{"formula": "PtSn2", "sg": "Pa-3, cubic", "case": "no spin", "measured": "PtSn2 (Fm-3m): volume = 22.25 Å³/atom (diffraction)", "xc": "r²SCAN+rVV10", "atomic volume [A^3/atom]": 23.1}